Compound; Space group; System; Method; Remark; Result; experiment
α-lanthanum sulfide; -; -; BEEF-vdW; -; volume per atom 25.5 Å³ per atom; volume 25.78 Å³/atom (diffraction)
Tl₄PbTe₃; I4/mcm; -; HSEsol; -; volume per atom 31.5 Å³ per atom; volume 31.96 Å³/atom (diffraction)
NaIn(TeO3)2; Pbca; -; revPBE+D3; -; "unit-cell edge length a 8.157 Å; lattice constant b 13.672 Å; length of lattice vector c 10.794 Å"; a = 8.265, b = 13.568, c = 10.673 Å (298 K, diffraction, on the paper's own axes)
Na2W2O7; Cmce; -; HSE06+D3; D3 may have made this false; calculated min. direct gap 5.57 eV; -
cubic pyrochlore silver antimonate; -; -; HSEsol; -; unit-cell edge length a 10.199 Å; a = 10.23 Å (cubic)
AlB2-type MgB2; P6/mmm; -; PET-OMat (a learned potential that was trained on PBE), at its own relaxed structure and not DFT's; -; formation energy per atom -0.12 eV/atom; formation enthalpy -13.3 kcal/mol (298 K)
rhombohedral bismuth selenide; -; -; r2SCAN+rVV10; -; "G_iso 20.4 GPa; polycrystalline elastic modulus E 50.8 GPa; Poisson coefficient ν in the isotropic approximation 0.247; second-order elastic constant C11 85.3 GPa; second-order elastic constant C12 24.4 GPa; second-order elastic constant C13 19.1 GPa"; Bi2Se3 (R-3m): Young's modulus 110.2 GPa (Se-deficient, Bi-rich, c-axis-oriented film on InP(111), nanoindentation)
wurtzite silver iodide; -; -; MS2; -; volume per atom 34.6 Å³ per atom; volume 34.03 Å³/atom (diffraction)
β1-trinickel silicide; -; -; DFT-PBEsol; -; unit-cell edge length a 3.461 Å; a = 3.507 Å (Cu3Au type)
BiCu₃S₃; P2₁2₁2₁; on the r2SCAN structure; an optimally tuned hybrid with spin-orbit coupling; -; calculated min. direct gap 1.50 eV; BiCu3S3 (P212121): smallest direct gap 1.18 eV (film, 80 K, optical absorption onset)
K₂ZnSn₂Se₆; P4/ncc; -; HSE06, corrected for spin-orbit coupling; -; formation energy per atom -0.83 eV/atom; -
Cs₂Hg₃I₈; Cm; on the r2SCAN+rVV10 structure; DFT-HSE06; -; calculated Eg 2.59 eV; -
monazite-(Nd) (neodymium phosphate); -; -; r2SCANh; 4f levels left out; calculated Eg 7.29 eV; -
manganese tetraboride; P2₁/c; -; optB86b-vdW; -; "unit-cell edge length a 5.434 Å; lattice constant b 5.350 Å; length of lattice vector c 5.467 Å; ∠(a, c) 114.87 deg"; a = 5.896, b = 5.367, c = 5.503 Å (monoclinic, P2_1/c setting, powder XRD, on the paper's own axes)
BaSn₂S₅; Pccn; -; DFT-PBEsol; -; volume per atom 24.8 Å³ per atom; volume 25.21 Å³/atom (293 K, diffraction)
RbBa₂P₅O₁₅; Pc; on the r2SCAN structure; HISS; -; calculated Eg 8.14 eV; -
DyFeO₃ orthoferrite; -; -; PBE+U; -; "unit-cell edge length a 5.648 Å; lattice constant b 7.704 Å; length of lattice vector c 5.318 Å"; a = 5.304, b = 5.598, c = 7.624 Å (orthorhombic perovskite, powder, 300 K, Pbnm setting, x-ray diffraction, on the paper's own axes)
farringtonite Mg3(PO4)2; P21/c; -; r2SCAN+D3; -; "unit-cell edge length a 5.077 Å; lattice constant b 8.161 Å; length of lattice vector c 8.809 Å; ∠(a, c) 121.21 deg"; a = 7.604, b = 8.239, c = 5.079 Å (farringtonite, Mg3(PO4)2-I, 298 K, P21/n setting, powder XRD, on the paper's own axes)
rutile ZnF2; P42/mnm; -; r2SCAN+rVV10; -; volume per atom 11.4 Å³ per atom; volume 11.56 Å³/atom (293 K, diffraction)
C15 ScIr2; Fd-3m; -; MS2; -; volume per atom 16.4 Å³ per atom; volume 16.53 Å³/atom (diffraction)
Hg₇InS₆Cl₅; P-1; -; vdW-DF-cx; -; volume per atom 25.1 Å³ per atom; volume 25.02 Å³/atom (293 K, diffraction)
cubic Laves phase LaIr₂; -; -; DFT-PBE; -; volume per atom 19.3 Å³ per atom; volume 18.92 Å³/atom (diffraction)
cotunnite-type SnCl2; Pnma; -; PET-OMATPES (a learned potential that was trained on r2SCAN), at its own relaxed structure and not DFT's; -; formation energy per atom -1.12 eV/atom; formation enthalpy -325.1 kJ/mol, or -1.123 eV/atom (298 K)
monoclinic cupric oxide; C2/c; -; r2SCAN+D3; the highest polar mode's; ωTO(Γ) 544 cm-1; -
spessartine (Mn₃Al₂Si₃O₁₂); -; -; B3LYP; in its own antiferromagnetic order; net magnetic moment μ 0.00 μ_B/atom; -
tetraberyllium boride; P4/nmm; -; B3LYP; -; volume per atom 7.8 Å³ per atom; volume 8.00 Å³/atom (diffraction)
α-germanium monosulfide; -; on the r2SCAN+rVV10 structure; HSE06 with spin-orbit coupling; -; calculated min. direct gap 1.69 eV; smallest direct gap 1.7 eV (single crystal, 20 K, photoreflectance)
scheelite-type calcium molybdate; I4₁/a; -; DFT-r2SCAN; without LO-TO splitting; highest-frequency Γ mode without LO–TO splitting 895 cm-1; highest zone-centre phonon 879 cm⁻¹ (spontaneous Raman)
molybdenum tribromide; Pmmn; -; revPBE+D3; in its own antiferromagnetic order; net magnetic moment μ 0.00 μ_B/atom; -
antimony trifluoride; Ama2; -; BLYP; -; "unit-cell edge length a 7.180 Å; lattice constant b 8.080 Å; length of lattice vector c 5.382 Å"; a = 7.26, b = 7.46, c = 4.95 Å (single crystal, single-crystal diffraction, on the paper's own axes)
beryllium hexaaluminate; P2₁/c; -; PBE+D3; -; formation energy per atom -3.03 eV/atom; BeAl6O10 (phase not stated): formation enthalpy -1344.9 kcal/mol, or -3.4306 eV/atom (298 K)
pyrite-type manganese ditelluride; -; -; DFT-PBE; -; formation energy per atom -0.11 eV/atom; formation enthalpy -125.6 kJ/mol